{"formula": "MgO2", "sg": "Pa-3, #205", "xc": "HSE06", "calculated lowest direct bandgap [eV]": 6.48, "measured": "MgO2 (Pa-3): optical gap = 4.41 eV (nanostructure, UV-Vis absorption)"}
{"formula": "Li5ScO4", "sg": "P2/m", "xc": "HSE06", "calculated lowest direct bandgap [eV]": 5.71}
{"formula": "2H-MoTe2", "sg": "P6_3/mmc, #194", "xc": "r²SCAN+rVV10", "calculated lowest direct bandgap [eV]": 1.09, "measured": "smallest direct gap = 1.06 eV (roughly, as the A exciton's energy, at an unstated temperature, by spectroscopic ellipsometry, on exfoliated multilayer flakes)"}
{"formula": "AgIn3As2Se2", "sg": "P-4m2, #115", "xc": "HSE06+D3", "calculated lowest direct bandgap [eV]": 0.61, "bandgap calculated with spin–orbit coupling (SOC) [eV]": 0.51, "density [g/cm^3]": 5.81, "energy above the convex hull of competing phases [meV/atom]": 11}
{"formula": "Cd4TeS3", "sg": "Pmm2, #25", "xc": "HSE06+D3", "calculated lowest direct bandgap [eV]": 1.39, "bandgap calculated with spin–orbit coupling (SOC) [eV]": 1.33, "density [g/cm^3]": 5.28, "energy above the convex hull of competing phases [meV/atom]": 23}
{"formula": "Sb2Te3", "sg": "C2/m", "xc": "r²SCAN+rVV10", "calculated lowest direct bandgap [eV]": 0.42}
{"formula": "La3Ga5O12", "sg": "Ia-3d", "xc": "HSE06", "calculated lowest direct bandgap [eV]": 4.77}
{"formula": "MgZn3Se4", "sg": "P-43m, #215", "xc": "HSE06", "calculated lowest direct bandgap [eV]": 2.64, "bandgap calculated with spin–orbit coupling (SOC) [eV]": 2.50}